{"formula": "MnCu6La4S10", "sg": "P-1, triclinic", "xc": "revPBE", "length of lattice vector a [Å]": 6.695, "unit-cell edge length b [Å]": 7.363, "cell parameter along the c axis [Å]": 8.918, "lattice angle α [deg]": 83.45, "interaxial angle β [deg]": 74.37, "lattice angle γ [deg]": 89.63}
{"formula": "Ta2Tl4S11", "sg": "P-1, triclinic", "xc": "HSE06+D3", "length of lattice vector a [Å]": 7.544, "unit-cell edge length b [Å]": 8.761, "cell parameter along the c axis [Å]": 13.163, "lattice angle α [deg]": 73.62, "interaxial angle β [deg]": 88.31, "lattice angle γ [deg]": 86.22}
{"formula": "TiCu2Rb2S4", "sg": "P42/mcm, tetragonal", "case": "on the r2SCAN structure", "xc": "PBE0", "calculated Eg [eV]": 3.3, "measured": "optical gap = 2.19 eV (at an unstated temperature, from optical measurements)"}
{"formula": "antifluorite lithium telluride", "sg": "Fm-3m, cubic", "xc": "GGA-PBEsol", "length of lattice vector a [Å]": 6.445, "measured": "a = 6.5 Å (fluorite, X-ray diffraction)"}
{"formula": "rock-salt potassium bromide", "sg": "Fm-3m, cubic", "case": "on the r2SCAN+rVV10 structure", "xc": "LC-ωPBE", "calculated direct band gap [eV]": 10.81, "measured": "band gap = 7.4 eV"}
{"formula": "Nb4GaS8", "sg": "F-43m, cubic", "xc": "B3LYP", "calculated Eg [eV]": 0.0, "measured": "band gap = 0.13 eV (cubic lacunar spinel, single crystal, 300 K, infrared reflectivity)"}
{"formula": "Cs", "sg": "Fm-3m", "xc": "optB86b-vdW", "cell volume per atom [Å³ per atom]": 106, "measured": "Cs (Im-3m): volume = 110.45 Å³/atom (5 K, diffraction)"}
{"formula": "YNi2B2C", "sg": "I4/mmm", "xc": "rVV10", "G (polycrystalline average) [GPa]": 72.8, "E_iso [GPa]": 192, "ν_iso": 0.319, "C11 [GPa]": 268, "C12 [GPa]": 132, "C13 [GPa]": 133, "measured": "C11 = 284 GPa (single crystal, 300 K, ultrasonic time of flight), C12 = 143.9 GPa (77 K, ultrasonic phase method), C13 = 125 GPa (single crystal, 300 K, resonant ultrasound spectroscopy)"}
{"formula": "rhombohedral perovskite caesium germanium iodide", "xc": "r²SCANh", "calculated Eg [eV]": 1.5, "measured": "band gap = 1.6 eV"}
{"formula": "EuIr2Si2", "sg": "I4/mmm", "xc": "LAK", "cell volume per atom [Å³ per atom]": 17, "measured": "volume = 16.78 Å³/atom (diffraction)"}
{"formula": "lutetium mononitride", "sg": "Fm-3m, cubic", "xc": "OFR2", "heat of formation [eV atom⁻¹]": -2.0, "measured": "formation enthalpy = -339 kJ/mol, or -1.76 eV/atom (rock salt)"}
{"formula": "cesium antimony bromide", "sg": "P-3m1, trigonal", "xc": "HSE", "cell volume per atom [Å³ per atom]": 40, "measured": "volume = 37.80 Å³/atom (diffraction)"}
{"formula": "Bi2MnTe4", "sg": "R-3m", "xc": "vdW-DF3-opt2", "spin magnetic moment of Mn [Bohr magnetons]": 4.19, "measured": "ordered moment = 4.04 μB (for Mn, 10 K, neutron powder diffraction)"}
{"formula": "zinc-blende cuprous chloride", "sg": "F-43m, cubic", "xc": "SCAN", "length of lattice vector a [Å]": 5.346, "measured": "a = 5.424 Å (experimental value quoted from Hull and Keen)"}
{"formula": "ferrous bromide", "sg": "P-3m1, trigonal", "xc": "HSEsol", "calculated Eg [eV]": 3.3}
{"formula": "thulium nickel borocarbide", "sg": "I4/mmm, tetragonal", "xc": "optB88-vdW", "cell volume per atom [Å³ per atom]": 11}
{"formula": "K2AgVS4", "sg": "Fddd", "xc": "r²SCAN", "cell volume per atom [Å³ per atom]": 26, "measured": "volume = 26.18 Å³/atom (diffraction)"}
{"formula": "La2O2(SO4)", "sg": "C2/c", "xc": "PBE+D3", "length of lattice vector a [Å]": 14.376, "unit-cell edge length b [Å]": 4.288, "cell parameter along the c axis [Å]": 8.388, "interaxial angle β [deg]": 107.10, "measured": "a = 14.362, b = 4.288, c = 8.391 Å (single crystal, single-crystal diffraction, on the paper's own axes)"}
{"formula": "hexagonal close-packed zirconium", "xc": "PET-OMAD, Reuss's bound at 300 K, on a structure that the potential relaxed and DFT didn't", "bulk modulus B0 [GPa]": 86, "measured": "bulk modulus = 89 GPa"}
{"formula": "chalcopyrite copper iron sulfide", "xc": "revPBE", "length of lattice vector a [Å]": 5.318, "cell parameter along the c axis [Å]": 10.485, "measured": "a = 5.289, c = 10.423 Å (chalcopyrite)"}
{"formula": "rutile titania", "xc": "r²SCAN0", "low-frequency dielectric constant": 195, "measured": "static permittivity = 173 (rutile, single crystal, along the principal crystal axis)"}
{"formula": "cesium tetrachlorocuprate(II)", "sg": "Pnma, orthorhombic", "xc": "r²SCAN0", "spin magnetic moment of Cu [Bohr magnetons]": 0.74}
{"formula": "2H-tin(IV) sulfide", "sg": "P-3m1, trigonal", "xc": "r²SCAN+D3", "heat of formation [eV atom⁻¹]": -0.5, "measured": "formation enthalpy = -40 kcal/mol (298 K)"}
{"formula": "palladium ditelluride", "sg": "P-3m1, trigonal", "xc": "HSE06+D3", "heat of formation [eV atom⁻¹]": -0.4, "measured": "formation enthalpy = -75.75 kJ/mol (298.15 K, solution calorimetry)"}